First-principles data

Compound; Space group; Theory; Result; experiment
MgVO2; P4/mmm; derived from harmonic phonons (r2SCAN+U, with PBE+U's Born charges); r2SCAN+U lattice heat capacity per unit volume at 298 K in the harmonic approximation 3.26 MJ/(m³·K); -
AgH3F4; #12; r2SCAN+D4; enthalpy of formation -1.53 eV atom⁻¹; -
tungsten nickel boride (W3NiB3); #63; DFT (r2SCAN); cell volume per atom 10.3 Å^3/atom; -
InGaBr2; Pmma; optB86b-vdW; enthalpy of formation -0.64 eV atom⁻¹; -
molybdenum ruthenium germanide (MoRuGe); #216; DFT (r2SCAN); magnetization M 0.00 μ_B/atom; -
technetium aluminum boride (TcAl3B8); #69; time-dependent r2SCAN; main EELS peak energy (TDDFT) 23.2 eV; -
magnesium beryllium arsenide (MgBeAs2); #12; DFT (r2SCAN); enthalpy of formation -0.31 eV atom⁻¹; -
KSr2Ca2Ta3S12; #122; DFT (r2SCAN); "D_calc 3.50 g/cc; decomposition energy (negative if stable) 59 meV per atom; energy of cohesion 5.04 eV atom⁻¹"; -
TiB2O5; #38; r2SCAN+rVV10; "D_calc 2.98 g/cc; decomposition energy (negative if stable) 174 meV per atom; energy of cohesion 6.68 eV atom⁻¹"; -
maslovite (BiPtTe); -; r2SCAN+rVV10; "bandwidth of hyperbolic dispersion 0.00 eV; C* 4; L* value 78; CIELAB a* 2; CIELAB yellow-blue coordinate b* -3; lowest plasma energy E_p over electric-field directions 3.89 eV"; -
sodium manganese arsenide (NaMnAs); #129; r2SCAN+rVV10; cell volume per atom 20.2 Å^3/atom; volume = 20.87 Å³/atom (diffraction)
SnPo; #164; r2SCAN+rVV10; sliding barrier ΔE_slide 2.03 meV/Å²; -
CsLi2Cl3; Imm2; r2SCAN, of the electrons alone, at long wavelengths; "n 1.589; birefringence 0.007"; -
lithium palladium zinc germanide (Li3Pd2ZnGe2); #115; DFT (r2SCAN); "solar-weighted absorptance of a planar surface 29 %; quasi-static Q_LSPR (−ε_1/ε_2) at 633 nm 1.63; R(633 nm) 70 %; light transmittance τ_v of a layer of thickness 10 nm under daylight illumination 59 %; absolute reflectance anisotropy between polarizations at 633 nm 2 points; E_p,mid/E_p,max of the three principal plasma energies 1"; -
thallium bismuth selenide (TlBiSe2); #156; r2SCAN+rVV10; cell volume per atom 29.6 Å^3/atom; -
molybdenum lead sulfide (MoPb12S2); #160; r2SCAN+rVV10; "maximum plasma frequency over all directions 8.26 eV; difference between the maximum and minimum plasma frequencies 6.67 eV"; -